Lattice constant c: calculated and measured

### Pt2In3 (P-3m1)
| source | value | notes |
|---|---|---|
| PBEsol | 5.546 Å | calculated |
| r2SCAN | 5.581 Å | calculated |
| PBE | 5.633 Å | calculated |
| expt. | 5.51 Å | D5_13 |

### LaI2 (I4/mmm)
| source | value | notes |
|---|---|---|
| PBE+D3(BJ) | 13.69 Å | calculated |
| expt. | 13.97 Å | diffraction |

### Sc2FeRh5B2 (P4/mbm)
| source | value | notes |
|---|---|---|
| r2SCAN | 3.047 Å | calculated |
| PBEsol | 3.049 Å | calculated |
| PBE | 3.086 Å | calculated |
| expt. | 3.057 Å | diffraction |
| expt. | 3.059 Å | 298 K |

### 6H-BaRuO3 (P63/mmc)
| source | value | notes |
|---|---|---|
| r2SCAN | 14.01 Å | calculated |
| expt. | 14.05 Å | 6H perovskite |
| expt. | 14 Å | 6H, ceramic |
| expt. | 14.057 Å | 6-layer polytype, synchrotron X-ray powder diffraction |

### hexagonal RbNiF3 (P63/mmc)
| source | value | notes |
|---|---|---|
| PBE+U | 14.49 Å | calculated |
| expt. | 14.309 Å | 6H, powder, X-ray diffraction |
| expt. | 14.308 Å | 6H, single crystal, X-ray diffraction |
| expt. | 14.31 Å | hexagonal, 298 K |

### Tm8CoIn3 (P63mc)
| source | value | notes |
|---|---|---|
| PBE | 6.928 Å | calculated |
| expt. | 6.846 Å | X-ray powder diffraction |

### C6H8FNO2 (P41)
| source | value | notes |
|---|---|---|
| HSE06+D3 | 13.94 Å | calculated |
| expt. | 13.975 Å | 150 K, diffraction |

### HfV6Sn6 (P6/mmm)
| source | value | notes |
|---|---|---|
| r2SCAN | 9.174 Å | calculated |
| expt. | 9.168 Å | single crystal, 295 K, single-crystal X-ray diffraction |